Simulation summary

compound, space group, system, functional, remark, result, experimental value
CoCl3, R-3, "nanosheet, 1L nanosheet", rev-vdW-DF2, -, ionization energy 6.74 eV, -
Ir2Rh9Pt, P4/mmm, "Au substituting for Pt, 1 in 4", HSE06, -, average DOS within approximately ±0.4 eV of the Fermi level 0.917 states/eV per atom, -
UWC2, Pnma, "(100) facet, 11.2 Å thick", r2SCAN+rVV10+SOC, -, average DOS within approximately ±0.2 eV of the Fermi level 1.146 states/eV per atom, -
Ga5Al2As7, Imm2, "substitutional Zn impurity at the Ga site (site 3 of 3), 1 of 10 replaced", r2SCAN, -, unit-cell parameter a 4.000 Å; cell parameter along the b axis 28.12 Å; lattice parameter c 5.661 Å; average of the 4 shortest interatomic distances from the doping site 2.445 Å; volume change per atom -0.190 %, -
Ti3Nb2Ru5, P2/m, "(110) facet, 11.2 Å thick", optB88-vdW, -, work function φ 4.04 eV, -
Co4NiCu2, R3m, -, r2SCAN+rVV10, -, average DOS within approximately ±0.2 eV of the Fermi level 0.721 states/eV per atom; spin polarization ratio near the Fermi energy -62.84 %; largest atomic spin magnetic moment 1.959 Bohr magnetons, -
CaCu2Al, P63/mmc, "neutral Cu-on-Al antisite, 32-atom cell, from the pure elements", SevenNet-l3i5 (machine-learned potential), -, energy of formation 0.63 eV, -
Sc4TiO4Se4, C2/m, "(100) facet, 6.6 Å thick", HSE12s, -, theoretical band-gap energy 0.00 eV, -
EuIr2Si2, I4/mmm, -, MGGAC, -, net magnetic moment μ 1.36 μB/atom, -
Zr6CO2, P-31m, "(10-10) facet, 9.7 Å thick", r2SCAN, -, γ_surf 1.67 J/m², -
CdZn3Se2Te2, Cm, -, mBEEF, doubtful: it includes the strain energy of another functional's geometry, E_f -0.60 eV/atom, -
Ir3RhIn4, I4/mmm, "neutral Ir-site vacancy (14-fold site), 32 atoms/cell", PBEsol, -, average DOS within approximately ±0.4 eV of the Fermi level 0.475 states/eV per atom, -
Fe2B, I4/mcm, -, r2SCAN-L, -, average DOS within approximately ±0.4 eV of the Fermi level 0.659 states/eV per atom; spin polarization ratio near the Fermi energy -19.62 %; largest atomic spin magnetic moment 2.017 Bohr magnetons, "ordered moment 1.9 μB (tetragonal CuAl2-type, for Fe)"
Cu3Nb2O8, P-1, "substitutional Be impurity at the Cu site (site 1 of 2), 1 of 6 replaced", PBEsol, "not the ground state; doubtful: the moment doesn't fit the electron count, so bands are partly filled on this k-mesh", average DOS within approximately ±0.4 eV of the Fermi level 0.248 states/eV per atom; spin polarization ratio near the Fermi energy -4.09 %; total magnetization of the cell 4.253 Bohr magnetons; largest atomic spin magnetic moment 0.531 Bohr magnetons, -
Cd2Ge2AsP3, C2, -, LDA, -, V/N 22.4 Å³ per atom, -
Ga5Al2P4Sb3, Cm, "neutral Ga antisite on the P site (site 1 of 4), relative to the pure elements, supercell of 42 atoms", HSE06, doubtful: it includes the strain energy of another functional's geometry, energy of formation 2.53 eV, -
MgSc2Pd3, P4/mmm, "neutral Pd-site vacancy (next to 6 Pd and 8 Sc), relative to the pure elements, supercell of 24 atoms", PBEsol, -, energy of formation 2.20 eV, -
RhHg2, P4/mmm, "Cd substituting for Hg, 1 in 16", r2SCAN, -, unit-cell parameter a 4.580 Å; lattice parameter c 3.032 Å; average of the 10 shortest interatomic distances from the doping site 2.985 Å; volume change per atom -0.159 %, -
Nb5CoRu5Pt, Imm2, -, PBEsol, -, V/N 15.0 Å³ per atom, -
ScI3, R-3, "nanosheet, 3-layer-thick film", rVV10, -, electron affinity 4.31 eV, -
Ge2TeSSe2, P21, -, r2SCAN+D3(BJ), doubtful: it includes the strain energy of another functional's geometry, E_f -0.25 eV/atom, -
CdI2, -, "neutral Cd vacancy in a sheet, 36-atom cell", r2SCAN, -, ionization energy 6.71 eV, -
ScIn2S4, Imma, "neutral Sc-site vacancy, relative to the pure elements, supercell of 28 atoms", r2SCAN, -, energy of formation 3.32 eV, -
Pt4Ag5, I4/mmm, "neutral Pt antisite on the Ag site (next to 6 Ag and 6 Pt), 27 atoms/cell", HSE06, -, average DOS within approximately ±0.4 eV of the Fermi level 0.466 states/eV per atom, -
ScCu2O4, C2/c, "substitutional Mg impurity at the Sc site, 1 of 4 replaced", PBEsol+DMFT, -, largest lasting magnetic moment of any d shell in the paramagnetic regime 0.537 Bohr magnetons; largest equal-time local magnetic moment of any d shell 0.879 Bohr magnetons, -
luzonite Cu3AsS4, -, "substitutional Fe impurity at the Cu site (site 1 of 2), 1 of 12 replaced", PBEsol, -, average DOS within approximately ±0.4 eV of the Fermi level 0.356 states/eV per atom; spin polarization ratio near the Fermi energy -1.09 %; total magnetization of the cell 1.966 Bohr magnetons; largest atomic spin magnetic moment 1.670 Bohr magnetons, -
PuOCl, P4/nmm, -, PBEsol+U+SOC, -, net magnetic moment μ 1.53 μB/atom, -
ZrPdAg, P63/mmc, "neutral Pd antisite on the Zr site, relative to the pure elements, supercell of 36 atoms", r2SCAN+SOC, doubtful: it includes the strain energy of another functional's geometry, energy of formation 1.07 eV, -
Ba2SrCaO4, P2/m, "neutral Ca-site vacancy, relative to the pure elements, supercell of 32 atoms", HSE06, doubtful: it includes the strain energy of another functional's geometry, energy of formation 8.22 eV, -
ZrCuSn, P31m, "neutral Sn-site vacancy (6-fold site), relative to the pure elements, supercell of 27 atoms", PBEsol, -, energy of formation 2.22 eV, -
VTlF2, -, "(11-20) film, about 10 Å thick (on the ordered crystal's own axes), with Al for the outermost Tl", PBEsol, -, net magnetic moment μ 0.73 μB/atom, -
ScIrRh6, Fm-3m, "neutral Ir antisite on the Rh site, relative to the pure elements, supercell of 32 atoms", PBEsol, -, energy of formation -0.02 eV, -